Calculated properties

At the DFT-HSE06 level, Ba2MgSeO6 in Fm-3m (+1.2% biaxial strain in the (001) plane) shows a computed direct gap Eg,dir of 2.501 eV and a median optical transition energy of 11.19 eV.
According to DD-r2SCANH, C20H16Br2 in P-1 (at 6 gigapascals) has a computed direct gap Eg,dir of 4.892 eV.
At the DFT-r2SCAN level, TlC4O2F2 in P-1 (under uniaxial strain of +0.75% in the [010] direction) shows a computed direct gap Eg,dir of 3.291 eV.
According to evGW@r2SCAN, trirutile-type Li2TiF6 (at 9 gigapascals) (remark: doubtful: differences from other cells or methods may come from unequal k-meshes, smearings or other settings) has a computed direct gap Eg,dir of 11.13 eV.
According to rVV10, CuC2N3 in Cmcm has a computed direct gap Eg,dir of 2.284 eV.
At the DFT-PBEsol level, Ru2SiGe in P2_1 shows a computed direct gap Eg,dir of 0.270 eV. As measured, RuSi0.5Ge0.5 (alloy, P213) has a band gap of 0.2 eV (electrical transport).
According to DFT-HSE06, Sc5AgSeS7 in R3m has a computed direct gap Eg,dir of 2.472 eV.
According to DFT-HSE06, MgCd3Se2Te2 in P3m1 has a computed direct gap Eg,dir of 1.349 eV.
At the DFT-PBEsol level, Si3Ge4 in C2/m shows a computed direct gap Eg,dir of 0.889 eV.
At the revM11 level, Rb2SrZn2S4 in C2/m shows a computed direct gap Eg,dir of 8.087 eV.
According to RS-DDH, TlInF6 in R-3 has a computed direct gap Eg,dir of 6.480 eV.
According to GW (G₀W₀@PBEsol), Cs2CdGeTe4 in I-42m has a computed direct gap Eg,dir of 2.240 eV.